Simulation summary

Q: What does HSE06 give for monoclinic Ni2Pt (010) (space group C2/m) (7.3 Å film) (remark: doubtful: it includes the strain energy of another functional's geometry)?
A: The surface energy σ is 1.73 J/m².

Q: What does r²SCAN+rVV10 give for W substituting for Zr in Zr2Al3 (space group Fdd2) (1 in 12)?
A: The density of states within about 0.4 eV of the Fermi energy is 0.429 states/eV per atom.

Q: What does optB88-vdW give for a (100) film of NbPt6Ni2 (about 11 Å thick (on the ordered crystal's own axes), with Pd for the outermost Pt)?
A: The density of states within about 0.2 eV of the Fermi energy is 0.951 states/eV per atom.

Task: estimate the r2SCAN result for a Bi substitutional on Se in a sheet of ordered In0.5Ga0.5Se0.5Te0.5 (1 in 9) (remark: doubtful).
Answer: E_vac − E_F 5.68 eV

Q: What does PET-MAD-S 1.6 (machine-learned potential) give for neutral F at an interstitial site in trigonal ordered Cs1.5Rb0.5KBi (space group P3m1) (32-atom cell, from the pure elements)?
A: The formation energy is -5.12 eV.

Q: What does r2SCAN give for an As substitutional on O in delafossite copper indium oxide (space group R-3m) (1 in 14)?
A: The total spin magnetic moment of the cell is 1 μ_B and the maximum atom-resolved spin moment is 0.158 μ_B.

Q: What does r2SCAN give for La2Ir3CoSi4 (space group P-4m2)?
A: The density of states within about 0.4 eV of the Fermi energy is 0.450 states/eV per atom.

Task: estimate the PBEsol result for tetragonal AlAgMg2S4 (100) (space group I-42m) (11.3 Å film).
Answer: electron affinity 4.69 eV

Q: What does r2SCAN give for a neutral missing Si atom in hexagonal PtZrSi (space group P6_3mc) (36-atom cell, from the pure elements)?
A: The formation energy is 2.82 eV.

Task: estimate the r2SCAN result for tetragonal MoTaN (space group P4/nmm).
Answer: lattice constant a 3.077 angstrom and lattice constant c 7.814 angstrom
In the lab, MoTaN (P4/nmm) shows a = 3.081, c = 7.8 Å (diffraction).

Task: estimate the optB86b-vdW result for orthorhombic CuScSrSeTe2 (space group Cmcm) (remark: doubtful: it includes the strain energy of another functional's geometry).
Answer: ΔE_f -1.27 eV/atom

Q: What does PBEsol give for tetragonal ordered Sr0.5Ca0.5TiO3 (100) (space group I-42m) (8.1 Å film)?
A: The computed band gap E_g is 2.49 eV.

Q: What does LDA give for tetragonal MnLaGe (space group P4/nmm)?
A: The density of states within about 0.4 eV of the Fermi energy is 0.990 states/eV per atom, the spin polarisation of the electronic states near the Fermi level is -35.18 % and the maximum atom-resolved spin moment is 2.245 μ_B.
Experimentally, it has an ordered moment of 2.41 μB (for Mn, 280 K, neutron powder diffraction).

Task: estimate the HSE06 result for W substituting for Ti in Ti6Al2O (space group Fm-3m) (1 in 24) (remark: doubtful: it includes the strain energy of another functional's geometry).
Answer: ΔE_sub 1.32 eV

Q: What does r2SCAN give for neutral Ir on the Ti site in orthorhombic Co4Ir2TaTi (space group Pmm2) (32-atom cell, from the pure elements)?
A: The formation energy is 2.93 eV.

Task: estimate the PET-OMat-S (machine-learned potential) result for trigonal Pd7Pt4Rh (space group P-3m1).
Answer: ΔE_f -0.02 eV/atom

Task: estimate the r2SCAN result for tetragonal copper aluminium diselenide (space group P4_2/m).
Answer: cell volume per atom 26.4 Å³/atom
As measured, CuAlSe2 (I-42d) has a volume of 21.54 Å³/atom (diffraction).

Task: estimate the PBEsol result for a neutral missing Mn atom in hexagonal HgMnSe2 (space group P6_3/mmc) (32-atom cell, from the pure elements).
Answer: formation energy 2.47 eV

Task: estimate the HSE06 result for trigonal Co3RhIr2 (11-20) (space group P3m1) (6.6 Å film) (remark: doubtful: it includes the strain energy of another functional's geometry).
Answer: surface energy σ 2.43 J/m²

Q: What does r2SCAN give for tetragonal Al4FeSc2Ge2 (space group I4/mmm)?
A: The density of states within about 0.2 eV of the Fermi energy is 0.425 states/eV per atom.

Q: What does r2SCAN give for orthorhombic Al3GaBAs5 (space group Imm2)?
A: The effective mass of electrons is 0.21 m0.

Task: estimate the HSE12 result for monoclinic NbVO4 (110) (space group C2/c) (8.8 Å film).
Answer: magnetization M 0.33 μB/atom

Q: What does LDA give for a Bi substitutional on Pb in orthorhombic PbClBr (space group Pnma) (1 in 8)?
A: The computed largest gap near E_F is 2.180 eV and the computed energy gap between occupied and unoccupied states is 0.302 eV.

Q: What does r2SCAN give for orthorhombic ordered Mg0.5Zn0.5Te (space group Pnma)?
A: The lattice constant a is 11.24 angstrom, the cell length b is 4.458 angstrom and the lattice constant c is 11.56 angstrom.